Relaxed structures from a DFT study of Ni on Ce's site in CeO2 (Fm-3m)

They can include metastable forms and reference structures, such as a clean host or a free molecule. Learned potentials proposed many of the starting structures, and made any amorphous part.

A periodic cell (Ce19NiO40, charge +3, net moment 1 μB), relaxed in DD-RSH-CAM with forces of up to 0.11 eV/Å left:
60
Lattice="-2.7188 5.4377 8.1565 8.1565 5.4377 2.7188 -8.1565 5.4377 -2.7188" pbc="T T T"
O -4.136 4.048 -1.377
O -6.799 6.868 -1.388
Ce -2.665 8.101 -0.138
Ce -2.708 2.748 -0.004
Ce -5.403 5.495 0.004
O 0.12 9.928 0.439
O -1.007 9.535 1.172
O 1.255 9.52 1.151
O -4.061 4.094 1.287
O 1.37 4.088 1.31
O -6.774 6.808 1.329
O -4.082 6.767 1.346
O -1.325 6.835 1.327
O -3.83 9.485 1.334
O 1.46 6.768 1.387
O -1.332 4.13 1.453
Ce -2.7 5.446 2.688
Ce 2.809 5.388 2.674
Ce -5.378 8.12 2.689
Ce -2.696 10.909 2.672
Ce 0.049 2.76 2.757
Ce 0.021 8.035 2.77
O -1.406 9.466 3.946
O 1.513 4.091 4.046
O 4.115 6.795 4.038
O 6.876 6.878 4.022
O 1.367 9.51 3.977
O -4.046 12.207 4.013
O -1.34 12.178 4.013
O -4.023 6.794 4.086
O -1.29 6.777 4.06
O 1.388 6.782 4.077
O -7.002 9.474 4.052
O -4.172 9.51 4.067
O -1.261 4.035 4.347
Ce -2.808 13.468 5.323
Ce 0.134 5.494 5.37
Ce -2.728 8.178 5.38
Ce 2.752 8.185 5.376
Ce -5.476 10.823 5.43
Ce 0.029 10.871 5.369
O 4.147 9.498 6.649
O 1.417 9.496 6.745
O -1.327 9.582 6.715
O -4.073 12.082 6.742
O 1.419 12.18 6.746
O -3.954 6.776 6.843
O -1.361 6.774 6.835
O 1.404 6.786 6.772
O -4.076 9.451 6.813
O -6.785 12.231 6.783
O -1.33 12.418 6.778
Ce 0.055 8.195 8.114
Ce 2.834 10.776 8.122
Ni -2.671 6.513 8.169
Ce -2.695 10.869 8.158
Ce 0.176 13.388 8.161
O 3.964 9.264 9.253
O 1.345 9.501 9.484
O 1.484 12.198 9.457

A periodic cell (Ce19NiO40, charge +2), relaxed in DD-RSH-CAM with forces of up to 0.27 eV/Å left:
60
Lattice="-2.7188 5.4377 8.1565 8.1565 5.4377 2.7188 -8.1565 5.4377 -2.7188" pbc="T T T"
O -3.958 4.118 -1.319
O -4.285 6.825 -1.334
Ce -2.707 2.787 -0.003
Ce 0.01 5.441 0.015
Ce -5.358 5.317 0.097
Ce -2.712 8.176 0.069
O -6.806 6.802 1.047
O -1.331 9.686 1.259
O 1.374 3.844 1.357
O -4.071 4.091 1.4
O -1.379 4.143 1.351
O 4.147 4.123 1.387
O 1.376 6.637 1.364
O -4.035 6.805 1.426
O -4.064 9.528 1.393
O -1.334 6.898 1.47
O 1.588 9.295 1.604
Ce 2.761 5.483 2.737
Ni 7.174 5.549 2.726
Ce -5.409 8.189 2.714
Ce 0.104 8.175 2.75
Ce -0.075 2.803 2.777
Ce -2.687 5.498 2.781
Ce -2.721 10.911 2.756
O -9.276 9.298 3.876
O -1.334 4.121 4.008
O 6.856 6.801 4.044
O -1.351 9.55 4.015
O 1.356 4.095 4.117
O 1.432 6.819 4.056
O 4.124 6.816 4.071
O -4.071 6.855 4.123
O -4.032 9.535 4.092
O -6.686 9.56 4.126
O -4.099 12.242 4.097
O -1.379 12.292 4.117
O 1.37 9.537 4.227
O -1.337 6.819 4.298
Ce -2.723 8.251 5.398
Ce -0.012 10.898 5.411
Ce 0.062 5.357 5.452
Ce 2.751 8.154 5.481
Ce -5.442 10.906 5.457
Ce -2.682 13.649 5.509
O -1.287 9.448 6.736
O 1.358 12.266 6.652
O 1.323 6.853 6.783
O -4.02 9.567 6.781
O -1.412 12.149 6.84
O -4.077 6.815 6.891
O 1.414 9.568 6.874
O 4.113 9.552 6.859
O -4.154 12.33 6.86
O -1.411 6.614 7.141
Ce 2.755 10.931 8.134
O -1.925 5.975 8.185
Ce 0.173 8.315 8.154
Ce -0.003 13.602 8.155
O 1.375 12.271 9.472
O 4.142 9.698 9.605

A periodic cell (Ce19NiO40, charge +2, net moment 2 μB), relaxed in DD-RSH-CAM with forces of up to 0.17 eV/Å left:
60
Lattice="-2.7188 5.4377 8.1565 8.1565 5.4377 2.7188 -8.1565 5.4377 -2.7188" pbc="T T T"
O -4.23 6.835 -1.327
Ce -2.704 2.776 -0.015
Ce 0.013 5.433 0.011
Ce -5.361 5.307 0.082
Ce -2.726 8.135 0.064
O -6.801 6.803 1.038
O -1.374 4.134 1.345
O -1.377 9.617 1.291
O 1.38 3.854 1.362
O -4.074 4.08 1.394
O 4.138 4.138 1.391
O 1.368 6.649 1.361
O -4.044 6.784 1.414
O -4.087 9.511 1.387
O -1.339 6.871 1.476
O 1.561 9.317 1.571
Ce 2.758 5.476 2.727
Ni 7.155 5.491 2.736
Ce -5.414 8.177 2.703
Ce 0.103 8.162 2.743
Ce -0.087 2.796 2.771
Ce -2.691 5.485 2.777
Ce -2.732 10.91 2.76
O -9.307 9.361 3.907
O -1.335 4.104 4.013
O -1.355 9.535 4.012
O 1.345 4.099 4.12
O 1.42 6.809 4.055
O 4.114 6.801 4.064
O 6.832 6.806 4.085
O -4.072 6.856 4.101
O -6.696 9.548 4.116
O -4.038 9.534 4.09
O -4.088 12.249 4.095
O -1.371 12.277 4.135
O 1.37 9.528 4.208
O -1.338 6.801 4.312
Ce 0.084 5.35 5.432
Ce -2.744 8.247 5.384
Ce -0.013 10.886 5.409
Ce 2.754 8.148 5.475
Ce -5.433 10.903 5.455
Ce -2.669 13.639 5.513
O -1.286 9.463 6.741
O 1.36 12.255 6.652
O -4.093 6.816 6.845
O 1.343 6.839 6.787
O -6.686 9.559 6.824
O -4.019 9.555 6.778
O -1.395 12.177 6.842
O 1.425 9.562 6.87
O 4.122 9.553 6.859
O -4.132 12.294 6.861
O -1.388 6.767 7.179
Ce 2.756 10.944 8.132
Ce -0.007 13.61 8.15
Ce 0.203 8.325 8.172
O -1.786 6.222 8.28
O 1.364 12.278 9.469
O 4.101 9.626 9.599

A periodic cell (Ce19NiO40, charge +1, net moment 1 μB), relaxed in DD-RSH-CAM with forces of up to 0.15 eV/Å left:
60
Lattice="-2.7188 5.4377 8.1565 8.1565 5.4377 2.7188 -8.1565 5.4377 -2.7188" pbc="T T T"
O -3.962 4.095 -1.306
O -4.24 6.809 -1.308
Ce -2.683 2.74 -0.004
Ce 0 5.431 0.017
Ce -2.771 8.114 0.027
Ce -5.368 5.293 0.088
O -6.813 6.783 1.012
O -1.331 9.551 1.219
O -1.386 4.138 1.344
O 1.364 3.901 1.381
O -4.086 4.066 1.429
O 4.099 4.106 1.375
O 1.347 6.653 1.404
O -4.07 6.769 1.422
O -1.361 6.841 1.439
O -4.065 9.5 1.393
O 1.559 9.318 1.573
Ce 2.745 5.435 2.728
Ni 7.524 5.615 2.74
Ce -5.413 8.176 2.719
Ce -0.097 2.793 2.767
Ce -2.692 5.488 2.78
Ce 0.1 8.109 2.76
Ce -2.745 10.95 2.758
O -9.35 9.384 3.941
O -1.362 9.537 3.94
O -1.346 4.092 4.031
O 1.367 4.085 4.14
O -4.067 6.845 4.095
O 1.406 6.807 4.089
O 4.106 6.784 4.056
O -6.733 9.516 4.139
O -4.076 9.538 4.095
O -4.053 12.246 4.073
O -1.335 6.796 4.206
O 6.804 6.863 4.186
O 1.36 9.511 4.214
O -1.372 12.272 4.195
Ce -2.752 8.211 5.42
Ce -0.015 10.878 5.412
Ce 0.051 5.365 5.478
Ce 2.745 8.146 5.497
Ce -5.436 10.876 5.462
Ce -2.671 13.63 5.539
O -1.312 9.543 6.729
O 1.369 12.221 6.659
O -1.312 6.826 6.829
O 1.403 6.802 6.821
O -4.122 6.884 6.78
O 1.397 9.527 6.847
O -4.019 9.556 6.793
O -4.146 12.262 6.829
O 4.098 9.552 6.935
O -1.396 12.216 6.887
Ce 0.09 8.245 8.128
O -1.598 6.584 8.207
Ce 2.721 10.933 8.163
Ce -0.027 13.618 8.168
O 1.342 12.245 9.472
O 4.078 9.561 9.718

A periodic cell (Ce19NiO40, charge -1, net moment 1 μB), relaxed in DD-RSH-CAM with forces of up to 0.16 eV/Å left:
60
Lattice="-2.7188 5.4377 8.1565 8.1565 5.4377 2.7188 -8.1565 5.4377 -2.7188" pbc="T T T"
O -6.654 6.939 -1.209
Ce -2.773 2.776 0.003
Ce -5.489 5.44 -0.022
Ce -2.773 8.104 -0.008
O -1.391 4.077 1.342
O 1.328 4.109 1.34
O -1.384 6.836 1.343
O 1.324 6.756 1.345
O -1.426 9.609 1.279
O -4.094 4.071 1.37
O 4.058 4.078 1.373
O -6.819 6.797 1.41
O -4.093 6.801 1.373
O 4.04 6.812 1.367
O -4.112 9.509 1.374
O 1.49 9.368 1.512
Ce 0.052 2.702 2.691
Ce -2.717 5.441 2.729
Ce 2.709 5.438 2.709
Ni 7.059 5.44 2.724
Ce -5.446 8.168 2.729
Ce 0.058 8.167 2.7
Ce -2.77 10.888 2.767
O -9.362 9.386 3.928
O -1.391 4.094 4.032
O -1.383 6.777 4.029
O 6.783 6.754 4.028
O 1.349 4.068 4.054
O -4.098 6.809 4.123
O 1.355 6.824 4.05
O 4.064 6.798 4.091
O -6.735 9.521 4.083
O -4.055 9.534 4.073
O -1.365 9.498 4.053
O 1.338 9.53 4.133
O -4.061 12.24 4.071
O -1.364 12.243 4.067
Ce -2.649 8.133 5.444
Ce 2.711 8.156 5.45
Ce -5.422 10.877 5.431
Ce -0.004 10.879 5.44
Ce -0.034 5.438 5.456
Ce -2.654 13.633 5.458
O -1.222 6.94 6.648
O 1.411 6.785 6.799
O -6.758 9.541 6.794
O -4.074 9.472 6.786
O 1.349 9.515 6.806
O 4.051 9.525 6.829
O -1.377 9.554 6.788
O -6.755 12.221 6.791
O -1.377 12.212 6.797
O 1.349 12.224 6.802
O -4.077 12.252 6.791
O -4.15 6.706 6.887
Ce -2.728 10.877 8.142
Ce 2.653 10.871 8.121
Ce -0.038 8.116 8.156
Ce -0.036 13.633 8.157
O 4.061 9.568 9.575

A periodic cell (Ce19NiO40, charge -2, net moment 2 μB), relaxed in DD-RSH-CAM with forces of up to 0.14 eV/Å left:
60
Lattice="-2.7188 5.4377 8.1565 8.1565 5.4377 2.7188 -8.1565 5.4377 -2.7188" pbc="T T T"
O -6.686 6.919 -1.232
Ce -2.737 2.733 -0.011
Ce -5.471 5.436 -0.029
Ce -2.74 8.143 0
O -1.376 4.046 1.341
O -1.383 6.77 1.333
O -4.086 4.077 1.36
O 1.324 4.11 1.354
O 4.032 4.072 1.378
O -6.809 6.777 1.407
O -4.091 6.817 1.358
O 1.332 6.776 1.351
O 4.058 6.79 1.377
O -4.094 9.527 1.367
O -1.379 9.472 1.394
O 1.499 9.398 1.492
Ce 0.023 2.689 2.693
Ce -2.724 5.436 2.714
Ce 2.7 5.439 2.719
Ni 7.343 5.437 2.722
Ce -5.446 8.157 2.725
Ce 0.016 8.19 2.692
Ce -2.729 10.867 2.744
O -1.384 4.102 4.032
O -1.395 6.795 4.027
O -9.406 9.399 3.951
O 1.356 4.051 4.062
O -4.102 6.778 4.067
O 1.346 6.8 4.072
O 4.04 6.802 4.088
O 6.724 6.766 4.065
O -6.758 9.536 4.075
O -4.066 9.502 4.073
O -1.354 9.531 4.1
O 1.345 9.518 4.125
O -4.054 12.224 4.07
O -1.35 12.249 4.078
Ce 2.712 8.149 5.44
Ce -5.417 10.879 5.428
Ce -0.035 5.443 5.453
Ce -2.688 8.117 5.465
Ce -0.002 10.873 5.451
Ce -2.683 13.632 5.456
O -1.213 6.915 6.661
O -4.101 6.838 6.769
O 1.418 6.798 6.801
O -6.749 9.522 6.779
O -4.067 9.537 6.795
O -1.37 9.535 6.816
O 1.356 9.526 6.808
O 4.065 9.509 6.812
O -6.757 12.215 6.784
O -1.371 12.208 6.803
O 1.351 12.247 6.812
O -4.067 12.272 6.787
Ce -0.03 8.121 8.161
Ce -2.722 10.876 8.15
Ce 2.689 10.882 8.151
Ce -0.035 13.641 8.159
O 3.999 9.549 9.536

A periodic cell (Ce19NiO40), relaxed in DD-RSH-CAM with forces of up to 0.13 eV/Å left:
60
Lattice="-2.7188 5.4377 8.1565 8.1565 5.4377 2.7188 -8.1565 5.4377 -2.7188" pbc="T T T"
O -4.169 6.814 -1.289
Ce -2.698 2.728 -0.01
Ce 0.021 5.436 0.019
Ce -2.721 8.164 0.049
Ce -5.356 5.304 0.055
O -6.794 6.793 0.993
O -1.384 4.114 1.348
O 1.358 3.937 1.412
O -4.084 4.076 1.381
O 4.095 4.118 1.391
O 1.347 6.681 1.376
O -4.053 6.788 1.442
O -1.342 6.84 1.436
O -4.099 9.515 1.387
O -1.388 9.562 1.354
O 1.561 9.319 1.573
Ce 2.723 5.445 2.73
Ce -5.41 8.179 2.718
Ce 0.053 8.182 2.736
Ce -0.097 2.782 2.753
Ce -2.698 5.491 2.776
Ni 7.014 5.462 2.757
Ce -2.706 10.886 2.755
O -9.323 9.361 3.922
O -1.347 4.098 4.018
O 1.345 4.08 4.145
O -4.074 6.833 4.137
O 1.392 6.807 4.077
O 4.093 6.797 4.071
O 6.805 6.799 4.118
O -6.707 9.537 4.13
O -4.046 9.517 4.09
O -1.348 9.529 4.071
O -4.045 12.242 4.101
O -1.355 6.799 4.205
O 1.364 9.527 4.199
O -1.347 12.269 4.151
Ce -0.01 10.884 5.422
Ce 0.051 5.375 5.479
Ce 2.753 8.139 5.474
Ce -2.731 8.182 5.461
Ce -5.415 10.896 5.454
Ce -2.687 13.645 5.526
O 1.355 12.256 6.645
O -1.286 6.834 6.839
O 1.427 6.81 6.811
O -6.683 9.536 6.816
O -4.017 9.528 6.789
O 4.114 9.542 6.844
O -1.313 9.556 6.784
O 1.421 9.551 6.84
O -4.107 12.264 6.848
O -4.107 6.808 6.858
O -1.391 12.211 6.86
Ce 0.112 8.25 8.136
O -1.426 6.64 8.247
Ce 2.749 10.899 8.173
Ce -0.02 13.623 8.155
O 1.339 12.256 9.472
O 4.063 9.573 9.575

A periodic cell (Ce19NiO40, net moment 2 μB), relaxed in DD-RSH-CAM with forces of up to 0.16 eV/Å left:
60
Lattice="-2.7188 5.4377 8.1565 8.1565 5.4377 2.7188 -8.1565 5.4377 -2.7188" pbc="T T T"
O -4.227 6.809 -1.316
Ce -2.687 2.724 -0.008
Ce 0.011 5.441 0.022
Ce -2.697 8.186 0.049
Ce -5.362 5.303 0.07
O -6.791 6.798 1.006
O -1.386 4.141 1.347
O 1.368 3.904 1.399
O -4.089 4.069 1.379
O 4.101 4.111 1.393
O 1.351 6.675 1.392
O -4.048 6.786 1.431
O -1.339 6.844 1.426
O -4.09 9.514 1.381
O -1.394 9.546 1.378
O 1.537 9.348 1.555
Ce 2.735 5.454 2.73
Ce -5.412 8.173 2.715
Ce 0.036 8.179 2.735
Ce -2.692 10.89 2.747
Ce -0.105 2.785 2.774
Ce -2.7 5.49 2.768
Ni 7.507 5.534 2.765
O -9.343 9.383 3.947
O -1.352 4.098 4.034
O 1.351 4.091 4.148
O -4.073 6.837 4.114
O 1.406 6.807 4.087
O 4.111 6.786 4.061
O -6.722 9.53 4.13
O -4.057 9.519 4.086
O -1.354 9.537 4.077
O -4.068 12.251 4.094
O -1.347 6.809 4.186
O 6.813 6.86 4.181
O 1.358 9.525 4.208
O -1.352 12.26 4.178
Ce -2.754 8.197 5.441
Ce -0.016 10.882 5.441
Ce 0.045 5.373 5.474
Ce 2.745 8.141 5.476
Ce -5.429 10.895 5.454
Ce -2.713 13.644 5.53
O 1.353 12.249 6.644
O -1.321 6.82 6.83
O 1.393 6.802 6.813
O -4.119 6.857 6.813
O -6.687 9.529 6.822
O -4.023 9.546 6.787
O -1.311 9.542 6.794
O 4.105 9.552 6.821
O -4.133 12.255 6.849
O 1.401 9.517 6.87
O -1.401 12.215 6.877
Ce 0.095 8.234 8.145
O -1.596 6.534 8.206
Ce 2.759 10.889 8.175
Ce -0.025 13.616 8.159
O 4.065 9.537 9.523
O 1.346 12.247 9.474

A periodic cell (Ce19NiO40, charge +1, net moment 3 μB), relaxed in DD-RSH-CAM with forces of up to 0.12 eV/Å left:
60
Lattice="-2.7188 5.4377 8.1565 8.1565 5.4377 2.7188 -8.1565 5.4377 -2.7188" pbc="T T T"
O -4.234 6.827 -1.336
Ce -2.685 2.74 -0.021
Ce 0.017 5.436 0.015
Ce -5.356 5.301 0.078
Ce -2.696 8.161 0.072
O -6.793 6.794 1.037
O -1.377 4.132 1.338
O 1.379 3.871 1.373
O -4.076 4.075 1.381
O 4.128 4.143 1.4
O 1.366 6.676 1.368
O -4.039 6.782 1.407
O -4.109 9.516 1.383
O -1.413 9.518 1.374
O -1.326 6.829 1.466
O 1.541 9.354 1.558
Ce 2.751 5.484 2.733
Ni 7.331 5.465 2.74
Ce -5.424 8.167 2.691
Ce 0.054 8.189 2.733
Ce -2.703 10.899 2.74
Ce -0.114 2.777 2.769
Ce -2.693 5.48 2.768
O -9.317 9.386 3.922
O -1.344 4.101 4.017
O 1.337 4.096 4.124
O -4.074 6.848 4.077
O 1.412 6.804 4.062
O 4.113 6.797 4.064
O -4.044 9.527 4.082
O -6.699 9.551 4.11
O -1.349 9.556 4.052
O -4.092 12.249 4.105
O 6.819 6.856 4.154
O 1.369 9.522 4.211
O -1.365 12.268 4.156
O -1.341 6.813 4.298
Ce 0.085 5.345 5.422
Ce -2.774 8.246 5.385
Ce -0.019 10.892 5.425
Ce 2.753 8.137 5.468
Ce -5.441 10.905 5.455
Ce -2.713 13.648 5.531
O 1.351 12.266 6.653
O 1.34 6.841 6.786
O -4.096 6.872 6.781
O -6.692 9.543 6.816
O -1.289 9.474 6.762
O -4.024 9.565 6.778
O 4.121 9.556 6.813
O 1.43 9.558 6.877
O -1.399 12.19 6.855
O -4.135 12.26 6.871
O -1.36 6.787 7.146
Ce -0.014 13.615 8.147
Ce 0.198 8.335 8.18
Ce 2.783 10.93 8.152
O -1.715 6.307 8.289
O 4.068 9.535 9.513
O 1.363 12.267 9.475

A periodic cell (Ce19NiO40, charge +3, net moment 3 μB), relaxed in DD-RSH-CAM:
60
Lattice="-2.7188 5.4377 8.1565 8.1565 5.4377 2.7188 -8.1565 5.4377 -2.7188" pbc="T T T"
O -3.973 4.126 -1.311
O -4.241 6.843 -1.311
Ce -2.707 2.787 -0.004
Ce 0.001 5.429 0.004
Ce -5.379 5.29 0.1
Ce -2.792 8.059 0.055
O -6.826 6.783 1.052
O -1.288 9.593 1.151
O 1.381 3.871 1.343
O -1.378 4.131 1.342
O -4.081 4.072 1.436
O 1.358 6.649 1.374
O -4.073 6.764 1.418
O -4.054 9.502 1.385
O -1.362 6.85 1.482
O 1.553 9.322 1.566
Ce 2.769 5.469 2.72
Ni 7.35 5.559 2.686
Ce -5.421 8.175 2.699
Ce -0.085 2.796 2.76
Ce -2.692 5.478 2.797
Ce 0.128 8.106 2.754
Ce -2.784 10.965 2.763
O -9.336 9.389 3.921
O -1.369 9.544 3.888
O -1.327 4.096 4.011
O 1.364 4.092 4.111
O 1.424 6.797 4.061
O 4.112 6.803 4.061
O 6.844 6.816 4.092
O -4.075 6.873 4.096
O -6.713 9.532 4.118
O -4.06 9.562 4.087
O -4.083 12.25 4.076
O -1.39 12.281 4.143
O 1.36 9.505 4.205
O -1.331 6.801 4.327
Ce -2.746 8.28 5.339
Ce 0.094 5.334 5.427
Ce -0.014 10.892 5.38
Ce 2.741 8.149 5.487
Ce -5.453 10.893 5.462
Ce -2.654 13.618 5.523
O -1.289 9.455 6.68
O 1.366 12.241 6.659
O -4.09 6.807 6.844
O 1.336 6.841 6.798
O -4.025 9.543 6.778
O 1.421 9.574 6.847
O -1.394 12.182 6.845
O -4.15 12.264 6.848
O 4.118 9.568 6.954
O -1.38 6.761 7.214
Ce 2.708 10.982 8.105
Ce 0.208 8.35 8.159
Ce -0.025 13.619 8.154
O -1.742 6.327 8.369
O 1.43 9.578 9.525
O 1.358 12.283 9.464
O 4.131 9.565 9.766

A periodic cell (Ce19NiO40, charge +3, net moment 5 μB), relaxed in DD-RSH-CAM with forces of up to 0.12 eV/Å left:
60
Lattice="-2.7188 5.4377 8.1565 8.1565 5.4377 2.7188 -8.1565 5.4377 -2.7188" pbc="T T T"
O -3.964 4.126 -1.312
O -4.243 6.845 -1.307
Ce -2.714 2.786 -0.011
Ce -0.001 5.428 0.007
Ce -2.81 8.055 0.037
Ce -5.383 5.285 0.1
O -6.828 6.785 1.058
O -1.184 9.59 1.173
O 1.38 3.861 1.346
O -1.382 4.126 1.345
O -4.08 4.072 1.427
O 1.354 6.638 1.382
O -4.076 6.767 1.413
O -4.025 9.502 1.382
O -1.364 6.862 1.47
O 1.581 9.302 1.583
Ce 2.769 5.472 2.72
Ni 7.314 5.561 2.674
Ce -5.422 8.18 2.701
Ce -0.084 2.794 2.767
Ce -2.692 5.482 2.793
Ce 0.129 8.098 2.768
Ce -2.801 10.982 2.791
O -9.324 9.382 3.916
O -1.376 9.554 3.898
O -1.326 4.102 4.011
O 1.371 4.093 4.112
O 1.43 6.792 4.075
O 4.105 6.805 4.066
O 6.83 6.793 4.098
O -4.076 6.878 4.085
O -6.709 9.533 4.118
O -4.061 9.566 4.093
O -4.088 12.261 4.08
O -1.389 12.286 4.147
O 1.354 9.509 4.209
O -1.329 6.808 4.315
Ce -2.751 8.273 5.346
Ce 0.092 5.337 5.432
Ce -0.022 10.895 5.383
Ce 2.736 8.16 5.484
Ce -5.449 10.893 5.465
Ce -2.663 13.634 5.534
O -1.292 9.453 6.686
O 1.366 12.241 6.659
O -4.097 6.82 6.823
O 1.338 6.84 6.802
O -4.024 9.546 6.782
O -4.155 12.262 6.848
O 1.415 9.573 6.852
O 4.116 9.581 6.94
O -1.4 12.183 6.854
O -1.379 6.741 7.185
Ce 2.71 10.983 8.098
Ce 0.195 8.341 8.157
Ce -0.025 13.619 8.155
O -1.752 6.31 8.338
O 1.431 9.579 9.52
O 1.352 12.281 9.465
O 4.149 9.556 9.748

A periodic cell (Ce19NiO40, charge +6), relaxed in DD-RSH-CAM with forces of up to 0.10 eV/Å left:
60
Lattice="-2.7188 5.4377 8.1565 8.1565 5.4377 2.7188 -8.1565 5.4377 -2.7188" pbc="T T T"
O -6.828 6.706 -1.405
O -4.077 4.092 -1.332
O -4.078 6.818 -1.31
Ce -5.417 5.444 0.025
Ce -2.766 2.883 0.081
Ce -2.72 8.045 0.1
Ni 0.043 10.795 1.082
O 1.461 4.059 1.322
O -6.789 6.818 1.326
O 1.481 6.768 1.31
O -4.026 9.509 1.287
O -4.042 4.107 1.372
O -1.321 4.066 1.399
O -4.031 6.814 1.42
O -1.306 6.774 1.393
O -1.287 9.507 1.365
O 1.372 9.514 1.387
Ce -2.748 10.923 2.575
Ce 0.039 2.735 2.681
Ce 2.834 5.43 2.657
Ce -5.445 8.15 2.673
Ce 0.062 8.112 2.694
Ce -2.663 5.455 2.803
O 1.441 4.098 4.019
O 6.9 6.706 3.985
O 1.448 6.769 4.021
O 4.13 6.85 4.02
O -4.158 9.596 3.984
O -1.371 9.61 3.982
O -4.15 12.247 4.035
O -1.386 12.253 3.967
O -7.001 9.491 4.054
O 1.365 9.51 4.077
O -1.308 4.089 4.21
O -4.064 6.854 4.163
O -1.295 6.861 4.19
Ce 0.214 5.44 5.224
Ce -2.719 8.488 5.152
Ce -2.733 13.404 5.259
Ce 2.716 8.185 5.398
Ce 0.006 10.899 5.371
Ce -5.52 10.902 5.458
O -4.093 9.443 6.745
O -1.35 9.445 6.726
O 1.379 12.206 6.748
O -1.335 12.293 6.726
O -3.511 6.626 6.849
O 1.17 6.819 6.791
O 1.367 9.547 6.765
O 4.081 9.526 6.78
O -4.09 12.202 6.779
O -2.336 6.529 6.97
O -2.569 15.093 7.228
Ce 2.634 10.861 7.928
Ce -2.676 10.866 8.115
Ce 0.126 8.253 8.235
Ce 0.121 13.5 8.222
O 1.515 9.505 9.439
O 1.565 12.267 9.437
O 4.386 9.556 9.502

A periodic cell (Ce19NiO40, charge +6), relaxed in HSE06 with forces of up to 0.25 eV/Å left:
60
Lattice="-2.7188 5.4377 8.1565 8.1565 5.4377 2.7188 -8.1565 5.4377 -2.7188" pbc="T T T"
O -6.83 6.696 -1.426
O -4.077 4.087 -1.334
O -4.079 6.814 -1.315
Ce -5.414 5.441 0.023
Ce -2.754 2.86 0.072
Ce -2.716 8.057 0.087
Ni 0.049 10.796 1.09
O 1.467 4.057 1.317
O -6.794 6.821 1.318
O 1.489 6.771 1.305
O -4.028 9.504 1.287
O -1.275 9.512 1.345
O -4.041 4.106 1.376
O -1.318 4.059 1.396
O -4.033 6.81 1.418
O -1.305 6.765 1.392
O 1.365 9.52 1.386
Ce -2.743 10.91 2.582
Ce 0.042 2.73 2.681
Ce 2.837 5.433 2.657
Ce 0.056 8.123 2.699
Ce -5.453 8.152 2.673
Ce -2.672 5.451 2.788
O 1.435 4.099 4.018
O 6.925 6.681 3.984
O 1.444 6.774 4.022
O 4.138 6.846 4.02
O -4.168 9.591 3.987
O -1.379 9.6 3.98
O -4.163 12.24 4.033
O -1.395 12.252 3.963
O -7.011 9.495 4.059
O 1.363 9.511 4.08
O -1.309 4.085 4.208
O -4.071 6.853 4.152
O -1.298 6.859 4.19
Ce 0.186 5.441 5.231
Ce -2.728 8.465 5.167
Ce -2.733 13.411 5.258
Ce 2.712 8.183 5.401
Ce 0.003 10.895 5.378
Ce -5.522 10.898 5.453
O -1.355 9.44 6.725
O 1.367 12.215 6.746
O -1.341 12.301 6.727
O -3.512 6.616 6.85
O 1.154 6.817 6.793
O -4.097 9.456 6.751
O 1.361 9.545 6.766
O 4.08 9.521 6.794
O -4.092 12.231 6.778
O -2.32 6.511 6.964
O -2.516 15.136 7.251
Ce 2.635 10.87 7.943
Ce -2.68 10.868 8.117
Ce 0.108 8.242 8.226
Ce 0.101 13.512 8.215
O 1.537 9.504 9.447
O 1.578 12.267 9.44
O 4.439 9.603 9.523

A periodic cell (Ce19NiO40, charge +5, net moment 3 μB), relaxed in HSE06 with forces of up to 0.11 eV/Å left:
60
Lattice="-2.7188 5.4377 8.1565 8.1565 5.4377 2.7188 -8.1565 5.4377 -2.7188" pbc="T T T"
O -6.752 6.773 -1.397
O -4.046 4.074 -1.331
O -4.046 6.8 -1.332
Ce -5.417 5.439 -0.005
Ce -2.716 2.823 0.092
Ce -2.717 8.052 0.091
Ni 0.052 10.875 0.745
O 1.472 4.085 1.318
O -6.79 6.809 1.331
O 1.473 6.795 1.318
O -4.027 9.492 1.301
O -1.287 9.542 1.325
O 1.403 9.545 1.322
O -4.033 4.086 1.387
O -1.306 4.083 1.404
O -4.034 6.792 1.388
O -1.306 6.79 1.402
Ce -2.71 10.878 2.596
Ce 0.054 2.712 2.678
Ce 2.836 5.439 2.657
Ce -5.438 8.142 2.677
Ce 0.054 8.163 2.679
Ce -2.669 5.439 2.784
O 1.443 4.099 4.018
O 1.444 6.777 4.017
O 4.129 6.825 4.02
O 6.871 6.769 4.045
O -4.148 9.538 4.026
O -1.375 9.548 3.99
O 1.368 9.504 4.05
O -4.15 12.214 4.027
O -1.376 12.207 3.992
O -4.065 6.814 4.086
O -7.001 9.498 4.057
O -1.3 4.053 4.213
O -1.3 6.827 4.211
Ce 0.192 5.44 5.231
Ce -2.719 8.371 5.246
Ce -2.72 13.382 5.248
Ce 2.719 8.171 5.396
Ce 0.009 10.877 5.383
Ce -5.489 10.876 5.459
O -1.327 9.448 6.731
O -1.327 12.301 6.732
O -3.748 6.8 6.79
O 1.155 6.819 6.777
O -4.069 9.519 6.775
O 1.388 9.546 6.757
O 4.092 9.499 6.803
O -4.068 12.236 6.777
O 1.388 12.208 6.758
O -2.552 6.646 7.242
O -2.554 15.093 7.238
Ce 2.658 10.877 7.958
Ce -2.671 10.876 8.118
Ce 0.107 8.233 8.228
Ce 0.108 13.519 8.227
O 1.543 9.499 9.447
O 1.543 12.252 9.447
O 4.403 9.524 9.505
